At the AM05 level, Ti3InO (Cmmm, #65) shows an atomic volume of 15 A^3/atom.
According to DFT (LDA), La2InSbTe6 (Cm, #8) has an atomic volume of 35 A^3/atom.
At the DFT-PBEsol level, CsKBi2O4 (C2, #5) shows an atomic volume of 22 A^3/atom.
At the PET-OMat-S (machine-learned potential) level, NiSi (P63/mmc, #194) shows an atomic volume of 15 A^3/atom. When NiSi (Pnma) is measured, the volume is 12.15 Å³/atom (diffraction).
At the hybrid DFT (HSE06) level, Ba2Ca2Au4As3P (Cm) (at 3 GPa) shows an atomic volume of 23 A^3/atom.
According to MS2, hexagonal NbB2 has an atomic volume of 9 A^3/atom.
At the DFT (r2SCAN) level, Sn3Ge2Pb7 (Cm, #8) shows an atomic volume of 37 A^3/atom.
At the DFT (r2SCAN) level, BaMg2Sb2 (C2/c) shows an atomic volume of 32 A^3/atom. Experimentally, BaMg2Sb2 (P-3m1) has a volume of 31.92 Å³/atom (diffraction).
According to DFT (r2SCAN), Ge3SeTe2 (P3m1, #156) has an atomic volume of 26 A^3/atom.
According to DFT (r2SCAN), In4Al3Sb6As (R3m, #160) has an atomic volume of 32 A^3/atom.
According to DFT (r2SCAN), tetragonal CsAgCl2 has an atomic volume of 32 A^3/atom. When CsAgCl2 (Cmcm) is measured, the volume is 29.84 Å³/atom (diffraction).
According to DFT-PBEsol, LiTlZrF6 (P312) (-3% biaxial strain in the (0001) plane) has an atomic volume of 17 A^3/atom.
According to hybrid DFT (HSE06), TlMgGaCl6 (P312) has an atomic volume of 28 A^3/atom.
According to hybrid DFT (HSE06), TaRuRhCu (Pmmm, #47) has an atomic volume of 14 A^3/atom.
According to r2SCAN+D3(BJ), VPt2S5Se (P3m1) has an atomic volume of 19 A^3/atom.
According to r2SCAN+rVV10, V2Fe (Fmmm) (remark: doubtful) has an atomic volume of 12 A^3/atom.
At the PET-MAD-S 1.6 (machine-learned potential) level, Li3SbS4 (I-42m) shows an atomic volume of 22 A^3/atom.
At the PET-OMAD-S (machine-learned potential) level, ordered Si0.5Ge0.25Sn0.25 (R3m, #160) (at 8 GPa) shows an atomic volume of 22 A^3/atom.
According to hybrid DFT (HSE06), VAu4 (I4/mmm, #139) (+3% biaxial strain in the (001) plane) has an atomic volume of 17 A^3/atom.
According to r2SCAN+rVV10, RhNi2Sn (P4/mmm, #123) has an atomic volume of 13 A^3/atom.
According to SOGGA, CsMgBiBr6 (P312, #149) has an atomic volume of 39 A^3/atom.
At the DFT-PBEsol level, Co3Ir3Ni2Si4 (I-42m) shows an atomic volume of 13 A^3/atom.
According to PET-OMat-S (machine-learned potential), CsNaCd2P2 (P-3m1, #164) has an atomic volume of 28 A^3/atom.
According to DFT-PBEsol, HfMoTi2N4 (Pmmm, #47) has an atomic volume of 10 A^3/atom.
According to vdW-DF3-opt2, GaPO4 (I-4, #82) (+0.5% uniaxial strain along [110]) has an atomic volume of 14 A^3/atom. Experiment gives unstrained GaPO4 (P3121) a volume of 12.60 Å³/atom (173 K, diffraction).
According to DFT-PBEsol, Hg2Zn3S2Se3 (R3m, #160) has an atomic volume of 23 A^3/atom.
According to hybrid DFT (HSE06), Zr2Ag3Ge (Pmm2, #25) has an atomic volume of 19 A^3/atom.
According to PET-OMat-S (machine-learned potential), Al4PAs2Sb (I-42m) (+3% uniaxial strain along [100]) has an atomic volume of 25 A^3/atom.
According to DFT (r2SCAN), Sn3SSeTe (Cm, #8) has an atomic volume of 29 A^3/atom.
At the hybrid DFT (HSE06) level, Cu2Au3Sn (C2/m, #12) (remark: doubtful: it relaxed to a cell whose proportions differ from the given one's by over 8%) shows an atomic volume of 17 A^3/atom.
At the vdW-DF-cx level, Cd4O3S (I-42m, #121) (at 12 GPa) shows an atomic volume of 14 A^3/atom.
At the DFT (r2SCAN) level, NiPbF6 (R-3, #148) shows an atomic volume of 13 A^3/atom. In the lab, it shows a volume of 13.71 Å³/atom (diffraction).